Computed values

PBEsol gives Bi₂Al₃AgSe₂ (space group P4̄m2, tetragonal) (at 2 GPa) a cell volume per atom of 27 A^3/atom.

PBEsol gives Cu₂W₃Ta (space group Cmmm, orthorhombic) a cell volume per atom of 15 A^3/atom.

LDA gives SiN2 (space group Pa-3) (+1.2% uniaxial strain along [001]) (remark: doubtful) a directionally averaged hole effective mass (harmonic mean) of 0.711 m₀.

GAM predicts that CuAg₂FrSe₂ (space group C2/m, monoclinic) has a bulk modulus B of 12 GPa.

PBEsol gives InKSe₂ (space group R3̄m, rhombohedral) a directionally averaged hole effective mass (harmonic mean) of 0.532 m₀, a Hill shear modulus of 20.91 GPa, a VRH Young's modulus of 53.33 GPa, a C11 of 71.58 GPa and a C12 of 29.91 GPa.

HSE06 gives Be₃Cd₅S₇Te (space group Cm, monoclinic) a calculated electronic band gap of 2.4 eV.

HSE06 predicts that BiAgPd₃Ni₃ (space group Amm2, orthorhombic) (spins ferromagnetic) has a net spin moment of 0.4 μ_B/atom.

SevenNet-0 (machine-learned potential) predicts that BaCsAs (space group P6̄2m, hexagonal) (remark: without LO-TO splitting) has a maximum zone-center phonon frequency (no LO-TO splitting) of 104 cm-1.

MACE-MPA-0 (machine-learned potential) predicts that Sc4SiGeTe2 (space group P2/m) has a frequency of the lowest Γ-point optical mode (negative values denote imaginary frequencies) of 78.47 cm-1.

HSE06 gives Mg₂Be₄SeTe₅ (space group Cm, monoclinic) a calculated electronic band gap of 2.9 eV.

LDA gives SnCdSTe (space group P4/mmm, tetragonal) (at 2 GPa) a calculated electronic band gap of 0.0 eV.

r2SCAN gives CuMnO2 (space group P-1) a cell volume per atom of 11 A^3/atom. When CuMnO2 (C2/m) is measured, the volume is 11.38 Å³/atom (diffraction).

HSE06+D3(BJ) gives Pt₅S₃Se₆Te (space group P3m1, trigonal) (+2.25% biaxial strain in the (0001) plane) a calculated electronic band gap of 0.0 eV.

PBEsol gives Ag2AlGaSe4 (space group I-4) (-1.6% biaxial strain in the (001) plane) a calculated electronic band gap of 0.7 eV.

LDA gives Al₄PtRu₃ (space group Pmmm, orthorhombic) a calculated electronic band gap of 0.0 eV.

PBEsol gives Be₃PbS₃Se (space group Pmm2, orthorhombic) a calculated minimum direct energy gap of 1.146 eV.

evGW0@r²SCAN predicts that BiMoN3 (space group Ama2) has a calculated electronic band gap of 1.3 eV.

r²SCAN+rVV10 predicts that N-Nb₂O₅ (+3% biaxial strain in the (100) plane) has a directionally averaged hole effective mass (harmonic mean) of 8.810 m₀, a strain energy of 20.18 meV per atom and a direction-averaged in-plane stress σip (positive for tension) of 7.617 GPa.

r2SCAN predicts that Au₄V (space group I4/m, tetragonal) (spins parallel) has a DOS within ~0.4 eV of EF of 0.578 states/eV per atom, a spin polarization near the Fermi level of 52.09 % and a largest single-site spin moment (m_max) of 2.045 Bohr magnetons. In experiments on Au4V (I4/m), the ordered moment is 1 μB (for V, pulsed-field magnetization).

r2SCAN gives Al₃CuAg₂ (space group P4/mmm, tetragonal) a crystallographic density Dx of 6.495 g/cm^3, a mean distance to the closest neighbouring atom of 2.707 Å, a length of lattice vector a of 2.825 Å, a unit cell dimension c of 11.54 Å and a mean Ag-site bond distance (CN = 8) of 2.842 Å.

MS0 gives TiTaCoSi2 (space group I-4m2) a DOS within ~0.2 eV of EF of 0.599 states/eV per atom, a spin polarization near the Fermi level of 22.51 % and a largest single-site spin moment (m_max) of 1.433 Bohr magnetons.

PET-OMat-S (machine-learned potential) predicts that CdGaAsSe (space group R3m) has a Hill shear modulus of 24.73 GPa, a VRH Young's modulus of 63.59 GPa, a C11 of 82.94 GPa, a C12 of 30.32 GPa, a C13 of 29.29 GPa and a C33 of 103.5 GPa.

PBEsol gives MoTi₃Se₆ (space group R3̄, rhombohedral) a cell volume per atom of 19 A^3/atom.

SevenNet-0 (machine-learned potential) gives Al₂Au₃Sr (space group P6/mmm, hexagonal) an enthalpy of formation of -0.6 eV atom⁻¹.